DFT results

Al3 La1 Rh1 (#107); DFT-r2SCAN; volume: 20.2 Å³/atom
O6 Rb1 Si2 Y1 (#15); DFT-r2SCAN; volume: 13.6 Å³/atom
Al1 Pt2 Sr1 Ti1 (#119); DFT-r2SCAN; volume: 20.2 Å³/atom
Au1 Ga1 Mn1 (#71); DFT-r2SCAN; volume: 16.3 Å³/atom
KAu4Sn2 (I-4c2); DFT-r2SCAN; volume: 23.6 Å³/atom; vs lab value: volume 22.86 Å³/atom (diffraction)
Pd1 Pt1 V2 (#65); DFT-r2SCAN; volume: 14.2 Å³/atom
Al12 Nb1 Zr3 (#99); DFT-r2SCAN; volume: 16.8 Å³/atom
C6 Yb1 (#194); DFT-r2SCAN; volume: 10.2 Å³/atom
VPt2 (Cmcm); DFT-r2SCAN; volume: 14.6 Å³/atom; vs lab value: VPt2 (Immm): volume 14.39 Å³/atom (diffraction)
As3 Sr2 (#52); r2SCAN+rVV10; volume: 26.7 Å³/atom
ZrRu3B (Pm-3m); DFT-r2SCAN; volume: 13.8 Å³/atom
CoPt4Be (P4/mmm); DFT-r2SCAN; volume: 13.3 Å³/atom
Si2 Sr1 Zn1 (#62); DFT-r2SCAN; volume: 20.5 Å³/atom
Np1 Rb3 Sn2 Te6 (#12); r2SCAN+rVV10; volume: 37.6 Å³/atom
RaSc2Si3O10 (P21/m); DFT-r2SCAN; volume: 12.6 Å³/atom
Ca4 Cu3 Pt1 (#25); DFT-r2SCAN; volume: 23.4 Å³/atom
Cs1 Np1 Sc1 Se5 (#63); r2SCAN+rVV10; volume: 28.6 Å³/atom
Hf2ZrIrAu2Al3 (Amm2); DFT-r2SCAN; volume: 17.9 Å³/atom
Ce1 Rh1 Si2 (#63); DFT-r2SCAN; volume: 18.5 Å³/atom
K1 S4 Tl1 (#1); r2SCAN+rVV10; volume: 25.7 Å³/atom
Al8 Co4 Sc1 (#139); DFT-r2SCAN; volume: 13.7 Å³/atom
Pb2MnSnBr8 (P2/m); r2SCAN+U+rVV10; volume: 33.0 Å³/atom
In2 S3 Se1 Y2 (#156); r2SCAN+rVV10; volume: 25.9 Å³/atom
Mo1 Pt1 Rh1 (#107); DFT-r2SCAN; volume: 14.7 Å³/atom